(11-20) trigonal C3 Ta1 V1 W1 surface in P3m1, #156, thickness t = 4.6 Å by SG4 (remark: doubtful: it includes the strain energy of another functional's geometry) → specific surface energy 3.3 J m⁻²
trigonal Au2 Ni7 in P-31m, #162, point defect Fe_Ni (next to 6 Au and 6 Ni), on 1 of 21 sublattice sites by r²SCAN → average DOS within approximately ±0.4 eV of the Fermi level 1.059 states/eV per atom, spin polarization around the Fermi energy -70.30 %, M_tot per cell 18.63 μB, maximum spin magnetic moment on a single atom 3.293 μB
C1 Ga2 Ta4, (100)-oriented film, thickness: approx. 7 Å, indexing: ordered cell, substitution: Ti for outermost Ta by PBEsol → electron work function 4.2 eV
Se8 Ti3 Zr1, point defect Vac_Ti[0] in a sheet, 36-atom cell, chemical potentials of the pure elements by LDA (remark: doubtful: it includes the strain energy of another functional's geometry) → formation enthalpy 6.1 eV
orthorhombic Al2 Cu1 Ni2 Ti1 in Amm2, #38, point defect B_i[0], 24-atom supercell by HSE06 → average DOS within approximately ±0.4 eV of the Fermi level 0.448 states/eV per atom
(11-20) rhombohedral Pt2 Sn3 surface in R-3c, #167, thickness t = 10.2 Å by HSE06 (remark: doubtful: it includes the strain energy of another functional's geometry) → specific surface energy 1.0 J m⁻²
Ti5C4O in R-3m by r2SCAN+rVV10 → average DOS within approximately ±0.4 eV of the Fermi level 0.361 states/eV per atom
TaNbW6 in Imm2 by vdW-DF2 → computed E_gap 0.0 eV
Ba2SeS3 in P1 by PBEsol (remark: doubtful) → static k value 11
YCr6Ge6 in P6/mmm by HSE06 → computed E_gap 0.0 eV [lab value: band gap 0 eV (a metal, no gap)]
Ga-III by PBEsol → atomic volume 18 Å³ per atom [lab value: Ga (Cmcm): volume 18.68 Å³/atom (257 K, diffraction)]
monoclinic Cu1 Rh3 in C2/m, #12, point defect Vac_Rh[0] (site 2 of 3), 32-atom supercell by r2SCAN+D3(BJ)-ATM → average DOS within approximately ±0.4 eV of the Fermi level 1.390 states/eV per atom
cubic Ge1 In1 Ni1 in F-43m, #216, point defect Vac_In[0], 24-atom supercell by BEEF-vdW → average DOS within approximately ±0.4 eV of the Fermi level 0.487 states/eV per atom
YAgIn5 in P4/mmm, Cd substituting for In (12-fold site), 1 in 20 by vdW-DF-cx → average DOS within approximately ±0.4 eV of the Fermi level 0.419 states/eV per atom
cubic Al2 Pd1 in Fm-3m, #225, point defect Pt_Al, on 1 of 32 sublattice sites by r²SCAN (remark: doubtful) → substitution energy E_sub 0.6 eV
coesite (SiO2) in C2/c, #15, point defect Zn_Si (site 1 of 2), on 1 of 8 sublattice sites by HSE06 → computed largest energy gap near the Fermi level 5.160 eV, computed ε(lowest unoccupied) − ε(highest occupied) 0.801 eV, M_tot per cell 2 μB, maximum spin magnetic moment on a single atom 0.595 μB [lab value: undoped SiO2 (phase not stated): band gap 9.0 eV (indirect)]